DFT results

Q: What does HISS give for LaCeIr2Ga6 in Amm2?
A: The calculated band gap is 0.0 eV.

Q: What does PBE0 give for wurtzite BeO (+1.5% biaxial strain parallel to (11-20), zero out-of-plane strain)?
A: The calculated band gap is 9.9 eV.
In experiments on unstrained BeO (wurtzite, P63mc), the band gap is 10.6 eV.

Task: estimate the r²SCAN result for CaYLiS₃ in No. 12.
Answer: calculated band gap 1.9 eV

Task: estimate the HSE06 result for Cu₄Zn₂Sn₂Se₇S in No. 1.
Answer: calculated band gap 0.8 eV

Q: What does r²SCAN0 give for ZrAs2O6F2 in P-3m1 (at 6 GPa)?
A: The calculated band gap is 6.8 eV.

Task: estimate the HSE06 result for Ba6BiSb2Br3 in C2/m.
Answer: calculated band gap 1.5 eV

Task: estimate the AM05 result for Pb2HfGeN4 in Cm.
Answer: calculated band gap 1.8 eV

Task: estimate the HSE06 result for Al₂NP in No. 115 (-1.6% [100] uniaxial strain).
Answer: calculated band gap 0.0 eV

Task: estimate the HSE06 result for RbK2LaI6 in R3.
Answer: calculated band gap 4.8 eV

Task: estimate the r²SCAN+D3(BJ) result for ordered Cd₀.₂₅Hg₀.₇₅S in No. 160 (under 0.5 GPa) (remark: doubtful: the gap is so narrow that the bands may be crossed or inverted).
Answer: calculated band gap 0.1 eV

Q: What does PBEsol give for inverse perovskite Ti₃InC?
A: The calculated band gap is 0.0 eV.

Task: estimate the HSE12 result for Ag₂HgGeSe₃Te in No. 8 (under 3 GPa).
Answer: calculated band gap 0.8 eV

Task: estimate the PBEsol result for BaScHg₂Al₂ in No. 164.
Answer: calculated band gap 0.0 eV

Q: What does HISS give for Ti2Hg in I4/mmm?
A: The calculated band gap is 0.0 eV.

Task: estimate the HSE06 result for ScGaAl₂N₄ in No. 10 (cell parameters taken from ScInAl₂N₄).
Answer: calculated band gap 2.3 eV

Task: estimate the GFN1-xTB (tight binding) result for rhombohedral WS₂ (sheared by +4.5% between the [11-20] and [0001] axes) (remark: doubtful: it relaxed to a cell whose proportions differ from the given one's by over 8%).
Answer: calculated band gap 1.8 eV
Measurements on unstrained WS2 (3R, R3m) find an optical gap of 2.07 eV.

Task: estimate the HSE06+D3(BJ) result for AsTe₂ in No. 4.
Answer: calculated band gap 0.3 eV

Task: estimate the r²SCAN result for Sr2MgO2ClBr in I4mm.
Answer: calculated band gap 4.5 eV

Q: What does GFN1-xTB (tight binding) give for AlB₄N₅ in No. 44 (-1% biaxial strain parallel to (001))?
A: The calculated band gap is 3.0 eV.

Task: estimate the HSE06 result for Cs₂YbCl₄ in No. 139 (+0.75% biaxial strain parallel to (001)).
Answer: calculated band gap 2.8 eV

Task: estimate the HSE06+D3(BJ) result for Sn₃GeS₂Se₆ in No. 156 (-1.2% [1-100] uniaxial strain).
Answer: calculated band gap 0.6 eV

Q: What does r²SCAN+rVV10 give for TlGaSSe in C2/m (+3% uniaxial strain along [100], other dimensions held)?
A: The calculated band gap is 0.7 eV.

Task: estimate the AM05 result for VCoSi in F-43m (+2.4% biaxial strain in the (001) plane, other dimensions held).
Answer: calculated band gap 0.5 eV

Task: estimate the DD-PBE0 result for GaAl2P3 in P3m1 (at 8 GPa).
Answer: calculated band gap 2.0 eV